DFT results

Within DFT-HSE06, a (110)-oriented surface of AgPt2B [P21/m] (12.5 Å film) (remark: doubtful: it includes the strain energy of another functional's geometry) is found to have a surface energy per unit area of 1.4 J/m².
An I dopant on a Te site (6-fold site) in GeAs2Te4 [R-3m] (1 in 16) was studied in vdW-DF2, where its computed maximum gap around the Fermi energy equals 0.377 eV and its computed energy gap between occupied and unoccupied states equals 0.000 eV.
A (100)-oriented surface of RuSrSi3 [I4mm] (4.2 Å film) was studied in PET-OMAD-S (machine-learned potential), where its surface energy per unit area equals 1.1 J/m².
Measurements on GeS0.25Se0.75 (alloy, Pnma) find a band gap of 1.27 eV (nanostructure, diffuse reflectance). A Ga dopant on a Ge site (site 3 of 4) in ordered GeS0.25Se0.75 [Pm] (6.25% Ga) was studied in PBE0 (remark: doubtful: a hybrid seldom loses a moment, so this one has probably kept a false state from its start), where its computed maximum gap around the Fermi energy equals 0.999 eV, its computed energy gap between occupied and unoccupied states equals 0.000 eV, its net magnetic moment of the simulation cell (spin only) equals 0.000 μ_B and its largest on-site spin moment equals 0.000 μ_B.
A neutral Se interstitial in Ca2LaSe3 [P-3m1] (24-atom cell) was studied in DFT-r2SCAN, where its greatest distance moved by any host atom equals 0.331 Å.
Within DFT-r2SCAN, a Fe dopant on a Ga site (next to 4 N) in ordered Ga2.5Al0.5N2P [R3] (1 in 10) is found to have a substitutional energy of 1.3 eV.
A neutral Tl vacancy in Tl2Au4S3 [Pmmn] (36-atom cell) was studied in DFT-r2SCAN, where its mean radial displacement of the defect's first coordination shell (positive outward) equals -0.028 Å and its greatest distance moved by any host atom equals 0.210 Å.
A Br dopant on a Se site (site 4 of 4) in ordered PtS0.2Se0.8Te [P3m1] (1 in 12) was studied in HISS, where its DOS near E_F (about ±0.4 eV) equals 0.278 states/eV per atom.
Within DFT (LDA), a (110)-oriented surface of antifluorite dimagnesium germanide (6.7 Å film) is found to have a surface energy per unit area of 1.0 J/m².
Within PET-OMAD-S (machine-learned potential), Ti substituting for Al in PdAl2 [Fm-3m] (1 in 32) is found to have a substitutional energy of 0.7 eV.
Within EAM (force field), a (001)-oriented surface of Ag5Pd4 [I4/mmm] (7.9 Å film) is found to have a surface energy per unit area of 1.2 J/m².
Within DFT (LDA), a (001)-oriented film of NiRuSi (about 10 Å thick (on the ordered crystal's own axes), with Ir for the outermost Ni) is found to have an electron work function of 5.2 eV.
Within DFT-HSE06, a (111)-oriented surface of In8ZnAg3 [Pm-3m] (7.5 Å film) (remark: doubtful: it includes the strain energy of another functional's geometry) is found to have a surface energy per unit area of 0.5 J/m².
The neutral B self-interstitial in WTiB2 [Pmc21] (32-atom cell) was studied in r2SCAN+SOC, where its DOS near E_F (about ±0.4 eV) equals 0.217 states/eV per atom.
Within DFT-r2SCAN, the (001) surface of ZrMoGe [Pnma] (4.1 Å film) is found to have a DOS near E_F (about ±0.2 eV) of 0.993 states/eV per atom.
A neutral In-on-Ta antisite in InFe4Ta [F-43m] (24-atom cell) was studied in DFT-PBEsol, where its DOS near E_F (about ±0.4 eV) equals 0.822 states/eV per atom, its spin polarization ratio near the Fermi energy equals -9.70 %, its net magnetic moment of the simulation cell (spin only) equals 26.91 μ_B and its largest on-site spin moment equals 1.842 μ_B.
Within DFT-r2SCAN, Co5Rh2Ir [C2221] is found to have a volume per atom of 12 Å³/atom.
A Co dopant on a Cu site in CuAuTiHf [P4mm] (25% Co) was studied in DFT-HSE06, where its DOS near E_F (about ±0.4 eV) equals 0.493 states/eV per atom.
Within PET-OMat-S (machine-learned potential), ordered Ta2.75Nb0.25Cr [Pm-3m] is found to have a volume per atom of 17 Å³/atom.
RbKSr2Bi2 [P4mm] was studied in DFT-PBEsol, where its electron effective mass m* equals 0.15 m₀.
A Mg dopant on an In site in L12 InPt3 (1 in 8) was studied in r2SCAN+SOC, where its substitutional energy equals -0.7 eV.
Within DFT-HSE06, ordered In0.375Al0.625P0.75As0.25 [Pm] is found to have a computed maximum gap around the Fermi energy of 2.024 eV and a computed energy gap between occupied and unoccupied states of 2.024 eV.
Cu3NiMg2 [R-3m] was studied in vdW-DF3-opt2, where its DOS near E_F (about ±0.4 eV) equals 0.396 states/eV per atom.
Within DFT-r2SCAN, the (010) surface of Au6Ag2Ge [Cmmm] (7.0 Å film) is found to have an electron work function of 4.9 eV.
A (010)-oriented surface of ZrLa2CaO6 [P21/c] (9.0 Å film) was studied in DFT-r2SCAN, where its E_vac − E_VBM equals 5.5 eV.
Within LC-ωPBE, Ga2MgGeN4 [Amm2] is found to have a computed VBM–CBM gap of 7.0 eV.
Within DFT (LDA), a neutral Mg vacancy (site 3 of 3) in Mg5In4Ga [P4/mmm] (40-atom cell) is found to have a DOS near E_F (about ±0.4 eV) of 0.387 states/eV per atom.
When Sr2RuO4 (I4/mmm) is measured, a = 3.87, c = 12.74 Å (K2NiF4 type) and the density is 5.911 g/cm³ (K2NiF4 type). Within DFT-r2SCAN, K2NiF4-type SRO214 is found to have a lattice parameter along the a axis of 3.851 Å, a cell length c of 12.79 Å, a volumetric mass density of 5.957 g/cm³, an average nearest-neighbor distance of 2.115 Å and an average bond length from Ru to its 6 closest atoms of 1.976 Å.
A (110)-oriented surface of CdCu2SiS2Se2 [Fmm2] (11.1 Å film) was studied in HISS (remark: doubtful: it includes the strain energy of another functional's geometry), where its surface energy per unit area equals 0.7 J/m².
A P dopant on a C site in tin oxalate [C2/c] (1 in 12) was studied in N12 (remark: doubtful: it includes the strain energy of another functional's geometry), where its substitutional energy equals 0.3 eV.
Within DFT-r2SCAN, Sn substituting for Ga in a sheet of InGaSTe (1 in 9) (remark: doubtful) is found to have an electron work function of 5.7 eV.
The neutral C self-interstitial in VNb3Ta4C8 [P2/m] (32-atom cell) was studied in DFT-r2SCAN, where its DOS near E_F (about ±0.4 eV) equals 0.341 states/eV per atom.